First-principles data

Calculations on triclinic Ag1 Co1 Ge2 Sn1 (P1, no. 1) with r2SCAN yield an average volume per atom of 20 Å³/atom.
With r2SCAN, we obtain for cubic Cd1 Mn3 S4 (P-43m, no. 215) an average volume per atom of 22 Å³/atom.
Calculations on HfSi3 (Cmcm) with r2SCAN yield an average volume per atom of 17 Å³/atom.
With r²SCAN+rVV10, we obtain for monoclinic Sb3 Te7 (C2, no. 5) an average volume per atom of 33 Å³/atom.
With r2SCAN, we obtain for AgCuPdO2 (C2/m) an average volume per atom of 13 Å³/atom.
With r²SCAN+rVV10, we obtain for Sc2GeS5 (P21/c) an average volume per atom of 22 Å³/atom.
As measured, Cr1 Ga1 (R-3m) has a volume of 13.78 Å³/atom (diffraction). Calculations on orthorhombic Cr1 Ga1 (Pnma, no. 62) with r2SCAN yield an average volume per atom of 15 Å³/atom.
Calculations on tetragonal Bi1 Ta3 (P4/mmm, no. 123) with r²SCAN+rVV10 yield an average volume per atom of 21 Å³/atom.
Experimentally, CdO (Fm-3m) has a volume of 12.95 Å³/atom (diffraction). With r2SCAN, we obtain for wurtzite cadmium monoxide an average volume per atom of 16 Å³/atom.
Calculations on tetragonal Al1 Mn1 Ni1 (I4mm, no. 107) with r2SCAN yield an average volume per atom of 13 Å³/atom.
Calculations on monoclinic Ge1 Se1 Te1 (P2_1/m, no. 11) with r²SCAN+rVV10 yield an average volume per atom of 26 Å³/atom.
Calculations on triclinic Ga2 Mo1 Se6 (P1, no. 1) with r²SCAN+rVV10 yield an average volume per atom of 25 Å³/atom.
With r²SCAN+rVV10, we obtain for rhombohedral magnesium carbodiimide (R-3m, no. 166) an average volume per atom of 11 Å³/atom.
With r2SCAN, we obtain for monoclinic Ge1 Li2 Mn2 O5 (Cm, no. 8) an average volume per atom of 12 Å³/atom.
With r2SCAN, we obtain for monoclinic As2 Co1 Ru1 V2 (P2_1/m, no. 11) an average volume per atom of 14 Å³/atom.
Calculations on MoSiC2 (R3m) with r2SCAN yield an average volume per atom of 10 Å³/atom.